First-principles data

With DFT-PBE, we obtain for MgMnS2 (space group C2/m) a minimum first-shell distance around Mn of 2.590 angstrom and a first-shell Mn bond distance (max.) of 2.601 angstrom.

Calculations on an atomically thin sheet of SSe5Sn3 (under an in-plane biaxial strain of +2%) with DFT-PBEsol (remark: doubtful) yield a VBM depth below vacuum of 6.1 eV.

Calculations on AlTaO4 (space group Cmc21) with PET-OMat-S (machine-learned potential) yield a mean atomic volume of 12 Å3/atom. As measured, AlTaO4 (C2/m) has a volume of 11.73 Å³/atom (diffraction).

With DFT-r2SCAN, we obtain for CaEu (space group P4/mmm, no. 123) (remark: not the ground state) a Fermi velocity averaged over the Fermi surface of 3.092 10⁵ m/s and a maximum spin magnetic moment on a single atom of 6.709 μ_B.

With DFT (LDA), we obtain for NiP4Pb3 (space group I-42m, no. 121) (pressurized to 4 GPa) a DOS within ~0.2 eV of E_F of 0.148 states/eV per atom.

Calculations on BrCaMnP (space group Pmm2, no. 25) (lattice parameters set to CaMnAsBr values) with DFT-PBEsol yield a calculated electronic band gap of 0.0 eV.

Calculations on Al2LuO6Ti (space group P4/mmm, no. 123) with SevenNet-0 (machine-learned potential) yield a mean atomic volume of 10 Å3/atom.

With DFT-PBEsol, we obtain for Hf2N3Nb (space group Immm, no. 71) a crystallographic density D_x of 12.31 g cm⁻³, an average nearest-neighbor distance ⟨d_NN⟩ of 2.211 angstrom, a unit-cell edge length a of 3.151 angstrom, a unit cell dimension b of 4.439 angstrom, a length of lattice vector c of 9.489 angstrom and a Hf-site bond length averaged over the 6 nearest neighbours of 2.216 angstrom.